First-principles data

PET-OMat-S (machine-learned potential) run on UNi2Sn (Fm-3m) finished: cell volume per atom = 17 Å^3/atom [observed: volume = 17.05 Å³/atom (diffraction)]
r²SCAN run on lanthanum manganese iron silicide (LaMnFeSi2) (#119) finished: cell volume per atom = 18 Å^3/atom
GGA-PBEsol run on Li4IrO5 (I4/m) finished: cell volume per atom = 9 Å^3/atom
GGA-PBEsol run on NaTbSe2 (R-3m) finished: cell volume per atom = 25 Å^3/atom
PET-MAD-S 1.6 (machine-learned potential) run on GeSi3 (Cmme) finished: cell volume per atom = 22 Å^3/atom
PET-OMat-S (machine-learned potential) run on MgAu2Bi intermetallic (#123) finished: cell volume per atom = 21 Å^3/atom
GGA-PBEsol run on Sc3ZnAl3Si2 (P-62m) finished: cell volume per atom = 17 Å^3/atom
r²SCAN run on W4Mn3Cr5Ge2Si2 (#42) finished: cell volume per atom = 13 Å^3/atom
PET-MAD-S 1.6 (machine-learned potential) run on InAl3GaP3As2 (#8) finished: cell volume per atom = 22 Å^3/atom
r²SCAN run on ZnSiO3 (#30) finished: cell volume per atom = 9 Å^3/atom [observed: ZnSiO3 (C2/c): volume = 11.05 Å³/atom (diffraction)]
GGA-PBEsol run on WSb2S (C2/m) finished: cell volume per atom = 23 Å^3/atom
PET-OMAD-S+D3(BJ) (machine-learned potential) run on CaCdI4 (C2/m) finished: cell volume per atom = 34 Å^3/atom
GGA-PBEsol run on CaCu2Ge (P63/mmc) finished: cell volume per atom = 18 Å^3/atom
r²SCAN+D3(BJ) run on indium sulfide (In2S3) (#36) finished: cell volume per atom = 24 Å^3/atom [observed: In2S3 (R-3c): volume = 21.83 Å³/atom (diffraction)]
GGA-PBEsol run on CaYO2Cl (#12) finished: cell volume per atom = 18 Å^3/atom
r²SCAN+SOC run on BaMgZn2Ga2 intermetallic (#164) finished: cell volume per atom = 22 Å^3/atom
HSE run on Ba2HgAsSb (#11) finished: cell volume per atom = 37 Å^3/atom
r²SCAN run on Cd4MgSeTe4 (#1) finished: cell volume per atom = 33 Å^3/atom
LDA run on magnesium iodide (MgI2) (#166) finished: cell volume per atom = 33 Å^3/atom [observed: MgI2 (P-3m1): volume = 34.18 Å³/atom (150 K, diffraction)]
r²SCAN run on rock-salt UN (remark: doubtful) finished: cell volume per atom = 15 Å^3/atom [observed: volume = 14.56 Å³/atom (diffraction)]
r²SCAN run on yttrium nickel arsenide (YNiAs) (#63) finished: cell volume per atom = 18 Å^3/atom
GGA-PBEsol run on Ca4O3F2 (#12) finished: cell volume per atom = 15 Å^3/atom
r²SCAN run on cobalt nickel indium antimonide (CoNiInSb) (#4) finished: cell volume per atom = 16 Å^3/atom
MACE-MPA-0 (machine-learned potential) run on mercury barium copper oxide (HgBa2CuO4) (#123) finished: cell volume per atom = 19 Å^3/atom